Calculated properties

Within DFT (PBEsol), Ga2O3 (C2/m) is found to have a V/N of 11.1 Å³/atom. Within MACE-MPA-0 (machine-learned potential), GaZnLiRh (Pm) (+2.25% uniaxial deformation along [001]) is found to have a V/N of 14.3 Å³/atom. Au<sub>4</sub>YLa<sub>3</sub>Ge<sub>4</sub> (C2/m) was studied in r2SCAN meta-GGA, where its V/N equals 23.3 Å³/atom. Within r2SCAN meta-GGA, V7Ag (I4/mmm) is found to have a V/N of 13.7 Å³/atom. C<sub>11</sub>H<sub>7</sub>AuIN (P-1) (pressurized to 8 GPa) was studied in rVV10, where its V/N equals 9.8 Å³/atom. Measurements on C11H7AuIN (P-1) at ambient pressure find a volume of 13.35 Å³/atom (296 K, diffraction). KV2S2O (P4/mmm) was studied in HSE06 hybrid DFT, where its V/N equals 18.3 Å³/atom. Within EAM (force field), Fe3Co2Al3 (R3m) (at 6 GPa) is found to have a V/N of 12.2 Å³/atom. C<sub>4</sub>H<sub>20</sub>Cl<sub>6</sub>Ir<sub>2</sub>O<sub>6</sub> (P-1) was studied in r2SCAN+D3(BJ)-ATM, where its V/N equals 11.0 Å³/atom. Ca<sub>2</sub>SbI (P3m1) was studied in DFT (PBEsol), where its V/N equals 37.7 Å³/atom. Ga<sub>4</sub>In<sub>3</sub>P<sub>6</sub>As (R3m) was studied in DFT (PBEsol), where its V/N equals 22.7 Å³/atom. Ni<sub>4</sub>Pt<sub>2</sub>PdFe (P-4m2) (pressurized to 12 GPa) was studied in EAM (force field), where its V/N equals 11.6 Å³/atom. Within MACE-MPA-0 (machine-learned potential), LuZnSbO (P4/nmm) (remark: doubtful: it relaxed to a cell whose proportions differ from the given one's by over 8%) is found to have a V/N of 19.3 Å³/atom. LuAu$_3$As$_2$ (#12) (P = 10 GPa) was studied in r2SCAN meta-GGA, where its V/N equals 18.5 Å³/atom. manganese metagermanate ilmenite (-0.5% (0001) biaxial strain) was studied in r2SCAN meta-GGA, where its V/N equals 10.4 Å³/atom. In the lab, unstrained MnGeO3 (Pbca) shows a volume of 12.20 Å³/atom (diffraction). LiNbO3-type ZnTiO3 (R3c) (+1.2% uniaxial strain along [0001]) was studied in r2SCAN meta-GGA, where its V/N equals 10.4 Å³/atom. Within HSE06 hybrid DFT, IrSbTe (P2<sub>1</sub>3) (+2% (111) biaxial strain) is found to have a V/N of 22.4 Å³/atom.